We ran GGA-PBE on Cr4Hf2Si5 (Ibam) and found that its lattice constant a is 7.559 Å, its lattice constant b is 16.04 Å and its lattice constant c is 4.927 Å.
When BaSr₂MgGe₂O₈ (P-3m1) (biaxial ε_∥ = -3%, (0001) plane) is calculated with SevenNet-l3i5 (machine-learned potential), the volume is 14 Å³ per atom.
When the hafnium titanium silicide HfTi₃Si₄ (Pm) (uniaxial [100] strain of -4.5%, laterally clamped) is calculated with GGA-PBEsol, the mean distance to the nearest neighbour is 2.443 Å, the shortest distance from Hf to its first shell of neighbours is 2.530 Å and the longest distance from Hf to its first shell of neighbours is 2.764 Å.
We ran GGA-PBE on Y2In2AlN5 (Imm2) and found that its lattice constant a is 3.303 Å, its lattice constant b is 4.794 Å, its lattice constant c is 16.35 Å, its density is 6.469 g/cm³, its mean distance to the nearest neighbour is 2.271 Å and its shortest distance from In to its first shell of neighbours is 2.263 Å.
When auricupride (AuCu₃) is calculated with GGA-PBE, the density of states within about 0.2 eV of the Fermi level is 0.313 states/eV per atom, the Drude plasma energy (mean over directions) is 7.282 eV and the resistivity times mean free path, ρλ (mean over directions) is 9.481 10⁻¹⁶ Ω m².
We ran GGA-PBEsol on the lanthanum iron titanium oxide La₂FeTiO₆ (P4/mmm) and found that its formation energy is -3.0 eV per atom.
When a sheet of GaBCO (on the lattice of AlBCO) is calculated with HSE06 hybrid DFT, the calculated smallest direct gap is 2.746 eV.
We ran GGA-PBEsol on a two-dimensional structure of Pb₃SO₆ and found that its calculated band gap is 2.7 eV.
We ran GGA-PBE on SnSiC₂ (P-4m2) and found that its static dielectric constant is 12.
When LuH2 (Fm-3m) is measured, the highest zone-centre phonon is 1200 cm⁻¹ (powder, Raman spectroscopy). We ran r2SCAN meta-GGA on fluorite-type LuH₂ (Fm-3m) (remark: without LO-TO splitting) and found that its highest zone-center phonon is 1225 cm⁻¹.
When a two-dimensional structure of vanadium iron bromide VFeBr₆ (+0.8% in-plane biaxial strain) is calculated with GGA-PBEsol (remark: not the ground state), the mean distance to the nearest neighbour is 2.494 Å, the height between the outermost atoms is 2.863 Å, the shortest distance from Br to its first shell of neighbours is 2.489 Å and the longest distance from Br to its first shell of neighbours is 2.534 Å.
We ran GW (G₀W₀@PBE) on the indium gallium scandium nitride InGaSc₂N₄ (P-42m) and found that its calculated smallest direct gap is 2.651 eV.
When Bi₃As₅O₁₂ (P1) is calculated with SevenNet-0+D3(BJ) (machine-learned potential), the volume is 16 Å³ per atom.
We ran GGA-PBE on Ru₂IrCuAl₄ intermetallic (Pmmm) (biaxial ε_∥ = +2.25%, (100) plane) and found that its lattice constant a is 2.995 Å, its lattice constant b is 4.305 Å, its lattice constant c is 8.632 Å, its density is 8.442 g/cm³, its mean distance to the nearest neighbour is 2.597 Å and its shortest distance from Cu to its first shell of neighbours is 2.622 Å.
When WTaGe₂Si₂ (P4mm) is calculated with MACE-MPA-0 (machine-learned potential), the lowest optical phonon at the zone centre (negative if imaginary) is 93.17 cm⁻¹.
We ran PBEsol+SOC on a sheet of ScSbS3 (remark: doubtful) and found that its electron affinity is 4.3 eV.
When Mn2SeTe (P3m1) is calculated with PET-OMat-S (machine-learned potential) (remark: not the ground state; without LO-TO splitting), the highest zone-center phonon is 204 cm⁻¹.
We ran GGA-PBEsol on the cobalt nickel silicide CoNi₂Si₆ (I4/mmm) and found that its density of states within about 0.2 eV of the Fermi level is 0.168 states/eV per atom.
We ran r2SCAN meta-GGA on alpha-WO₃ (P4/ncc) (pressurized to 8 GPa) (remark: without LO-TO splitting) and found that its highest zone-center phonon is 1110 cm⁻¹.
We ran GGA-PBEsol on the magnesium zinc oxide Mg₇ZnO₈ (P2/m) (strained +2.4% in shear between [100] and [010]) (remark: doubtful) and found that its hole mass (harmonic mean over directions) is 2.295 m_e.
We ran GGA-PBEsol on the cesium barium bromide Cs₄BaBr₆ (R-3c) ([11-20] axis strained uniaxially by +2.4%) (remark: doubtful) and found that its hole mass (harmonic mean over directions) is 1.574 m_e.
We ran MACE-MPA-0 (machine-learned potential) on the rubidium scandium copper nitride RbScCuN₂ (P-4m2) (strained +1.8% in shear between [100] and [001]) and found that its energy relative to the unstrained cell is 0.120 meV/atom and its shear stress is 0.110 GPa.
When KSnI2Br (Amm2) (at 3 GPa) is calculated with r2SCAN meta-GGA, the volume is 40 Å³ per atom.
We ran HSEsol on the indium aluminum antimonide In₃Al₂Sb₅ (Imm2) and found that its calculated band gap is 1.1 eV.